Formula & Symmetry & Method & Remark & Mean atomic volume [Å3/atom] & experiment \\
\hline
Mg2MnGaN4 & Pmn21 & r²SCAN & - & 11.7 & - \\
Zr$_3$CoNi$_2$Al$_3$ & P$\bar{6}$2m & HSE06 & - & 15.6 & - \\
CsLiCdTe$_2$ & I$\bar{4}$m2 & PBEsol & - & 32.6 & - \\
PbTiO3 & P21/m & rVV10 & - & 14.3 & PbTiO3 (P4mm): volume 12.62 Å³/atom (298 K, diffraction) \\
HgZn3S4 & P3m1 & Stillinger-Weber (force field) & - & 21.1 & - \\
Si$_2$Ge$_3$C$_3$ & Cm & GFN1-xTB (tight binding) & - & 14.6 & - \\
Sc$_2$Ni$_6$Ge & C2/m & r²SCAN & - & 13.2 & - \\
SrCd$_6$Zn$_2$Ag$_2$ & Amm2 & vdW-DF-C09 & - & 20.4 & - \\
HfMoSi$_4$ & P4/mmm & TM & - & 14.4 & - \\
WCo$_4$Rh$_4$ & Cm & PBEsol & - & 12.4 & - \\
Pb$_6$S$_2$TeSe$_3$ & Cm & PBEsol & - & 28.2 & - \\
Y$_2$Sc$_4$AlIn$_3$N$_{10}$ & C2 & PBEsol & - & 12.0 & - \\
Rb$_2$InBiBrCl$_5$ & P1 & PBEsol & - & 34.9 & - \\
Al$_3$Ga$_3$NP$_3$As$_2$ & Pm & PET-MAD-S 1.6 (machine-learned potential) & - & 19.3 & - \\
KNa2Au3C6 & C2/m & SOGGA & - & 19.7 & - \\
Ta2Sn3S7Se3 & Cm & r2SCAN+D3(BJ) & - & 23.8 & - \\
La$_2$YScO$_6$ & R3 & PBEsol & - & 14.8 & - \\
Sc2LiAgHf2Se8 & Imm2 & SG4 & - & 23.9 & - \\
Hf2NbVN4 & Cm & PET-OMat-S (machine-learned potential) & - & 11.0 & - \\
MgIr$_4$ & I4/m & PET-MAD-S 1.6 (machine-learned potential) & - & 14.4 & - \\
Sr$_4$IrPt$_3$Si$_4$ & I$\bar{4}$2m & PET-MAD-S 1.6 (machine-learned potential) & - & 26.2 & - \\
cubic Rb$_3$Bi & - & HSE06 & - & 46.2 & - \\
ordered Hg$_{0.5}$Mg$_{0.5}$Se & I$\bar{4}$2d & PET-OMat-S (machine-learned potential) & - & 28.8 & - \\
AuAl & P4/nmm & r²SCAN & - & 16.8 & - \\
Pt4GaSn & P4/mmm & PBEsol & - & 17.7 & - \\
AgBiF4 & P4/mmm & PET-MAD-S 1.6 (machine-learned potential) & - & 15.2 & - \\
Ta$_2$Nb$_9$ & C2/m & PBEsol & - & 17.5 & - \\
Al$_4$NP$_2$As & Pmm2 & PBEsol & - & 17.8 & - \\
Cu$_2$HfP$_2$ & P$\bar{3}$m1 & PBEsol & - & 14.8 & - \\
LaAsP & P2$_1$/c & r²SCAN & - & 24.2 & - \\
Pb4Cd2TeSSe4 & C2 & PBEsol & doubtful: it relaxed to a cell whose proportions differ from the given one's by over 8% & 26.8 & - \\
La$_4$Bi$_2$AsTe & P2/m & r²SCAN & - & 34.4 & - \\